Crystal, Space group, System, lab value, Theory, Remark, Calculated band gap [eV]
intermetallic CoCuAl, -, "(100)-oriented film, ≈7 Å thick, Al → Ti substitution at the outermost Al sites", -, vdW-DF, -, 0.00
monoclinic cobalt gallium arsenide (Co₂GaAs), P2₁, "(100) slab, 9.3-Å-thick slab", -, LDA, -, 0.00
Cd2HgS2Se, Cm, "(010) surface, 4.1 Å film", -, HSE06@PBE, -, 2.59
zinc blende iron mononitride(110), -, 7.4-Å-thick slab, -, RPBE, doubtful, 0.00
cubic carbon(110), Fd3̄m, "hydrogen-terminated film, 5.0 Å thick", "bulk C (diamond, Fd-3m): band gap 5.5 eV (bulk)", HSE06@PBE, -, 3.19
monoclinic Pb₄SO₃, Pm, -, -, LDA, -, 1.29
monoclinic Mg₃SeTe₂, C2/m, -, -, LAK, -, 1.00
orthorhombic SnSeS(110), Imma, 5.3-Å-thick slab, "SnSeS (alloy, P-3m1): band gap 1.59 eV (nanostructure, diffuse reflectance)", GGA-PBEsol, -, 0.98